First-principles data

Ag1 Au3 In3 Sn2 [C222_1] by PBEsol → average volume per atom 23.0 Å³/atom
cubic LaInO3 by HLE17 (remark: doubtful) → computed energy gap 0.96 eV
Ba1 Sb1 [Fm-3m] by HSE06 (remark: doubtful: it includes the strain energy of another functional's geometry) → total energy with respect to the P-62m structure 426.5 meV atom⁻¹
Hf1 Rh3 Zr2 [Immm], -1.5% biaxial strain in the (001) plane by PBEsol → N(E) within ~0.2 eV of E_F 0.409 states/eV per atom, E_strained − E_unstrained 7.846 meV atom⁻¹, ⟨σ_∥⟩ (tension positive) -4.839 GPa
Nb1 S2 Se2 Sn1 [P-3m1], +0.5% biaxial strain in the (0001) plane by rev-vdW-DF2 → average volume per atom 22.4 Å³/atom
C1 Nb2 [P-3m1], +0.75% biaxial strain in the (10-10) plane by MACE-MPA-0 (machine-learned potential) → average volume per atom 14.2 Å³/atom
Fe1 K2 O6 Se2 [R-3m] by LDA → net spin moment 0.36 Bohr magnetons per atom
argyrodite-type Li6PS5Cl by HSE06+BSE → RI at 589 nm (incl. excitons) 2.024
RbBiCl6 [R-3m] by r2SCAN → average volume per atom 34.1 Å³/atom
Al3 As7 Ga1 In1 Y2 [Cm] by r2SCAN → formation energy from the elements -0.68 eV/atom
Cu2 K2 S4 Zr1 [C2/m], on the lattice of K2ThCu2S4 by HSE06 → computed energy gap 1.31 eV
La2 Ni2 O7 [Fd-3m] by BEEF-vdW → average volume per atom 12.7 Å³/atom
B2 Ba1 Pt2 [I4/mmm] by PET-OMat-S (machine-learned potential) → elastic constant C44 30.97 GPa, Poisson's ratio (Hill) 0.274, longitudinal wave velocity of the polycrystalline aggregate 4.159 km/s, transverse wave speed c_T in a polycrystalline solid 2.320 km/s, Debye temperature Θ_D from the average sound velocity 292.3 K
Lu1 O6 Sc3 [R-3] by r2SCAN0 → optical absorption threshold at 10 per micron 7.417 eV, reflectivity R(λ = 589 nm) 9.310 %, n(589 nm) 1.878, absorption index k at 589 nm 0.000, n(193 nm) 2.218, absorption index k at 193 nm 0.000
F5 Mn1 Sc1 [C2/c] by HSE06 → formation energy from the elements -3.61 eV/atom
Al2 As6 Ga1 In3 [Cm] by r2SCAN → formation energy from the elements -0.47 eV/atom
Al1 N3 Ti4 [P6_3/mmc] by MACE-MPA-0 (machine-learned potential) → average volume per atom 11.3 Å³/atom [lab value: volume 11.33 Å³/atom (diffraction)]
Br2 Ca2 F1 H1 [P-4m2] by r2SCAN → CBM effective mass 0.66 m_e
Ag2 Ba1 Ga1 [R-3m] by optB86b-vdW → average volume per atom 26.0 Å³/atom
CdS [P63mc] by PBEsol (remark: doubtful) → static dielectric constant 9.8 [lab value: CdS (hexagonal, P63mc): static permittivity 10 (at 1 MHz)]
Hg1 Mg3 Se4 [Pmm2], on the lattice of Cd3HgSe4 by HSEsol → computed minimum direct energy gap 1.962 eV
Mg2 Se5 Sn4 Te1 [P3m1] by PET-OMAD-S (machine-learned potential) → elastic constant C44 38.62 GPa, Poisson's ratio (Hill) 0.282, longitudinal wave velocity of the polycrystalline aggregate 3.875 km/s, transverse wave speed c_T in a polycrystalline solid 2.136 km/s, Debye temperature Θ_D from the average sound velocity 241.5 K
Al1 In3 P2 Sb2 [P-4m2] by r2SCAN → average volume per atom 28.5 Å³/atom
Ga1 In5 N3 Sb3 [Pmm2] by TASK → N(E) within ~0.4 eV of E_F 0.193 states/eV per atom
antiperovskite Co4N, at 4 GPa by r2SCAN → reflectivity R(λ = 589 nm) 55.07 %, n(589 nm) 2.480, absorption index k at 589 nm 3.157, n(193 nm) 1.641, absorption index k at 193 nm 1.776
LiBi4Nb3O14 [C2/c] by DSH+SOC → computed minimum direct energy gap 4.546 eV [lab value: band gap 3.0 eV (UV-visible spectra)]
C6 N6 S3 [P2_1], at 2 GPa by MS0 → computed minimum direct energy gap 1.609 eV
Ag2MgSiTe4 [I-4] by PET-OMat-S (machine-learned potential) (remark: without LO-TO splitting) → maximum zone-center phonon frequency (no LO-TO splitting) 327 1/cm
Ag3 Bi1 O4 [P1] by HSE06 (remark: doubtful: it includes the strain energy of another functional's geometry) → formation energy from the elements -0.15 eV/atom
CaPbTe2 [P4/mmm] by vdW-DF-cx (remark: without LO-TO splitting) → maximum zone-center phonon frequency (no LO-TO splitting) 166 1/cm
Cr2 Fe5 Pd3 [P2/m], +3.38% shear strain between [001] and [010] by r2SCAN → computed energy gap 0.00 eV
Cd2 Pd1 Pt3 Y2 [P3m1] by PBEsol → bulk modulus B_0 129 GPa